Simulation summary

monoclinic MgCu2SiTe3Se [Cm, #8]; HISS+SOC; me*: 0.34 m_0
cubic TiOs2Ge [Fm-3m, #225]; DFT-PBEsol; lowest zone-centre optic mode frequency (negative when imaginary): 184.8 cm-1
tetragonal ordered Au2Te0.5Se2.5 [I4/m, #87]; DFT-PBEsol; K0: 98 GPa
rhombohedral Cd5S2SeTe2 [R3m, #160]; hybrid DFT (HSE06); calculated energy band gap: 0.85 eV
tetragonal In2AsBi [I-42d, #122]; DFT (r2SCAN); calculated energy band gap: 0.00 eV
rhombohedral LaFe2Si [R-3m, #166]; MACE-MPA-0 (machine-learned potential) (remark: without LO-TO splitting); highest optical phonon frequency at Γ: 370 cm-1
rhombohedral ordered In0.25Ga0.75N [R3m, #160]; PET-OMat-S (machine-learned potential); lowest zone-centre optic mode frequency (negative when imaginary): 78.87 cm-1
Ti2PtNiCu2Al2 [P-4m2]; DFT-PBEsol; C44: 106.0 GPa; ν (Hill average): 0.356; polycrystalline P-wave velocity: 5.466 km s⁻¹; aggregate shear-wave velocity VS: 2.582 km s⁻¹; Debye temperature from elastic constants: 363.8 K
Y2HfZn3 [C2/m]; MACE-MPA-0 (machine-learned potential); average volume per atom: 20.9 Å^3/atom
cubic HfIr7 [Fm-3m, #225]; rVV10; calculated energy band gap: 0.00 eV
Au2Cu [I4/mmm]; DFT-PBEsol; K0: 171 GPa
tetragonal PoGa2Te4 [I4/m, #87]; TASK; me*: 0.24 m_0
trigonal BaLaZn2Si2 [P-3m1, #164], (0001) biaxial strain, ε = +2%; DFT-PBEsol; mean density of states in a window of roughly ±0.2 eV centred on EF: 0.643 states/eV per atom; strain-induced change in total energy: 8.104 meV atom⁻¹; mean in-plane stress σ∥ (positive = tensile): 2.633 GPa
V2W [C2/m]; DFT-PBEsol; calculated energy band gap: 0.00 eV
tetragonal Y2PdAg [P4/mmm, #123], (110) biaxial strain, ε = +1%; DFT (r2SCAN); lowest zone-centre optic mode frequency (negative when imaginary): 75.90 cm-1
SrZn2Ag3 [P6/mmm]; DFT-PBEsol (remark: without LO-TO splitting); highest optical phonon frequency at Γ: 200 cm-1
Sn11C [P3m1]; GFN1-xTB (tight binding) (remark: without LO-TO splitting); highest optical phonon frequency at Γ: 594 cm-1
tetragonal Au2InSn3 [P-4m2, #115]; MS2; mean density of states in a window of roughly ±0.2 eV centred on EF: 0.348 states/eV per atom
orthorhombic CdZn2SeTe2 [Imm2, #44]; PBEsol+D3(BJ) (remark: doubtful: it includes the strain energy of another functional's geometry); ΔEf: -0.37 eV atom⁻¹
tetragonal NiAgSn [I4/mmm, #139]; WC; mean density of states in a window of roughly ±0.2 eV centred on EF: 0.664 states/eV per atom
cubic NbMn4Cd [F-43m, #216]; DFT-PBEsol; C44: 40.84 GPa; largest on-site spin moment: 0.658 Bohr magnetons; ν (Hill average): 0.391; polycrystalline P-wave velocity: 5.615 km s⁻¹; aggregate shear-wave velocity VS: 2.372 km s⁻¹; Debye temperature from elastic constants: 340.8 K
rhombohedral NbMo6 [R-3m, #166]; GAM; mean density of states in a window of roughly ±0.2 eV centred on EF: 0.513 states/eV per atom
trigonal LiNi2Au9 [P-3m1, #164]; MACE-MPA-0 (machine-learned potential); lowest zone-centre optic mode frequency (negative when imaginary): 35.36 cm-1
hexagonal Y3CuAl3Ge2 [P-62m, #189]; GAM; average volume per atom: 19.3 Å^3/atom
tetragonal SrC2 [I4/mmm, #139], (100) biaxial strain, ε = +1%; DFT (LDA); strain-induced change in total energy: 1.399 meV atom⁻¹; mean in-plane stress σ∥ (positive = tensile): 1.508 GPa
orthorhombic YOF [Pnma, #62]; hybrid DFT (HSE06); calculated energy band gap: 7.40 eV; vs measured: YOF (R-3m): band gap = 7.2 eV (powder)
monoclinic VGe2I6 [C2/m, #12]; rVV10; hole effective mass (harmonic mean over directions): 1.184 m_0; Voigt–Reuss–Hill shear modulus: 10.56 GPa; aggregate Young's modulus Y (VRH): 27.04 GPa; largest on-site spin moment: 2.734 Bohr magnetons; ν (Hill average): 0.281
monoclinic K2Cd2OSe2 [C2/m, #12]; evGW@r2SCAN; calculated energy band gap: 2.93 eV
monoclinic HfZr2TiO8 [Pm, #6], at 1.5 GPa; DFT-PBEsol; longest Hf bond length in the first coordination shell: 2.094 Å; volume change: -1.212 %
cubic perovskite SrSiO3, at 5 GPa; DFT (r2SCAN); static dielectric constant κ: 17.8; vs measured: SrSiO3 (C2/c) at ambient pressure: static permittivity = 7 (approximate value)
In2Al2As3N [Amm2]; mBEEF; calculated energy band gap: 0.00 eV
rhombohedral Mg2Al3InSe8 [R-3m, #166]; r2SCAN+D3(BJ); mean electronic dielectric constant ε∞: 6.330; polarization-averaged long-wavelength refractive index: 2.516